1. Sc2IrCu in P4/mmm, neutral Ir vacancy, 32-atom cell: r2SCAN+rVV10 density of states within about 0.4 eV of the Fermi level 0.593 states/eV per atom
2. magnesium mercury telluride Mg2Hg5Te7 in Cm, monoclinic, In substituting for Hg (site 1 of 5), 1 in 15: DFT (r2SCAN) lattice constant a 8.094 Å, lattice constant b 4.673 Å, lattice constant c 26.32 Å, mean distance from the doped site to its 4 nearest neighbours 2.842 Å, change in volume per atom 0.995 %
3. PbCd4Te5 in I4/m: DFT (r2SCAN) calculated band gap 0.0 eV
4. CaZr4Zn5 intermetallic in P4/mmm, tetragonal, (101) facet, 9.9 Å film: DFT (r2SCAN) surface energy 1.7 J/m²
5. V3Ni in Pm-3n, Cd substituting for Ni, 1 in 8: hybrid DFT (HSE06) substitution energy 2.5 eV
6. potassium cadmium tin sulfide K2CdSnS4 in I-42m, tetragonal, (001) facet, 13.4 Å film: DFT (r2SCAN) electron affinity 5.5 eV
7. TiCs2F4Cl2 (010) surface in C2/m, monoclinic, 6.9 Å film: hybrid DFT (HSE06) calculated smallest direct gap 5.042 eV
8. Sr3GaSb3 in P21/c, Zn substituting for Ga (site 1 of 2), 1 in 8: hybrid DFT (HSE06) (remark: doubtful: it includes the strain energy of another functional's geometry) substitution energy 0.3 eV
9. ErMn2Si2 in I4/mmm, (100) surface, 7.7 Å film: PBEsol+DMFT largest lasting moment of a d shell in the paramagnet 2.852 μB, largest instantaneous moment of a d shell 3.147 μB
10. Sb2AsS2, neutral S-on-Sb antisite (3-fold site) in a sheet, 30-atom cell: DFT-PBEsol (remark: doubtful) calculated widest gap near the Fermi level 0.839 eV
11. In3GaPAs3 in Cm, (010) surface, 8.4 Å film: hybrid DFT (HSE06) mean distance to the nearest neighbour 2.499 Å, distance between the film's outermost nuclei 7.142 Å, shortest distance between two atoms 2.340 Å
12. Pt3S2Se2Te2 in P3m1, trigonal, neutral Te-on-Pt antisite (next to 3 S and 3 Se), 36-atom cell, from the pure elements: HSE06+D3(BJ) (remark: doubtful: it includes the strain energy of another functional's geometry) formation energy 1.5 eV
13. cubic TiS2, Ba substituting for Ti, 1 in 16: DFT (r2SCAN) (remark: doubtful) substitution energy 2.5 eV
14. cubic BaSi2 (001) surface, 15.0 Å film: hybrid DFT (HSE06) electron affinity 3.0 eV; vs experiment: BaSi2 (Pnma): electron affinity = 3.2 eV (film)
15. Ru2Al3 intermetallic in I4/mmm, tetragonal, Ag substituting for Al (next to 6 Al and 8 Ru), 1 in 15: DFT-PBEsol density of states within about 0.4 eV of the Fermi level 0.364 states/eV per atom
16. hafnium zirconium niobium nitride Hf2ZrNbN4 in R-3m, rhombohedral: PET-OMat-S (machine-learned potential) (remark: without LO-TO splitting) highest zone-center phonon 535 cm⁻¹
17. TiZrSe3Te in P3m1, trigonal: r2SCAN+D3(BJ) (remark: doubtful) density of states within about 0.4 eV of the Fermi level 0.245 states/eV per atom
18. yttrium scandium aluminum nitride YSc4AlN6 in P3m1, trigonal: r2SCAN+SOC formation energy -1.9 eV per atom
19. zircon-type VGdO4, As substituting for O, 1 in 24: PBEsol+SOC (remark: doubtful) net spin moment of the cell 42.68 μB, largest spin moment on one atom 6.744 μB, largest orbital moment on one atom, in size 0.025 μB
20. CaGa4 intermetallic in I4/mmm, tetragonal, (100) facet, 10.8 Å film: DFT (r2SCAN) mean distance to the nearest neighbour 2.689 Å, distance between the film's outermost nuclei 8.962 Å, shortest distance between two atoms 2.446 Å
21. hafnium nickel silicide HfNiSi3 in Cmmm, orthorhombic, (010) facet, 10.1 Å film: hybrid DFT (HSE06) density of states within about 0.2 eV of the Fermi level 0.359 states/eV per atom
22. RhPt2Al4 intermetallic in R-3m, rhombohedral, (0001) facet, 13.7 Å film: HSE12s density of states within about 0.2 eV of the Fermi level 0.109 states/eV per atom
23. yttrium gallium antimonide Y6GaSb2 in P-62m, hexagonal, (10-10) facet, 21.2 Å film: PET-OMat-S (machine-learned potential) surface energy 0.8 J/m²
24. titanium selenide Ti2Se in C2/m, monoclinic, (100) facet, 13.7 Å film: r2SCAN+SOC work function 4.1 eV